First-principles data

When FeCu3 (space group I4/mmm) is calculated with LDA, the net magnetic moment is 0.7 μB per atom. When NaC9H7O7 (space group P-1) (-1.5% [001] uniaxial strain) is calculated with r2SCAN, the volume is 10 Å³ per atom. Experiment gives unstrained NaC9H7O7 (P-1) a volume of 10.08 Å³/atom (296 K, diffraction). We ran PBEsol on Pu2Rh2In (space group P4/mbm) (+1.5% [110]/[001] shear strain) and found that its mean distance to the nearest neighbour is 2.774 Å, its shortest distance from Pu to its first shell of neighbours is 2.742 Å and its longest distance from Pu to its first shell of neighbours is 2.933 Å. We ran WC on TlInCuCl2Br2 (space group Cmmm) and found that its volume is 26 Å³ per atom. When Si2GeSn (space group P2/m) ((010) plane strained biaxially by +0.5%) is calculated with PET-OMat-S (machine-learned potential), the volume is 25 Å³ per atom. We ran HSE06 on TlVF8 (space group Amm2) (remark: doubtful) and found that its hole mass (harmonic mean over directions) is 0.835 m_e. When pyrite-type SiN2 (+2.4% [001] uniaxial strain) is calculated with PBEsol, the calculated band gap is 4.9 eV. We ran rVV10 on C16H30Si2 (space group P-1) (pressurized to 1 GPa) (remark: without LO-TO splitting) and found that its highest zone-center phonon frequency is 3057 cm⁻¹.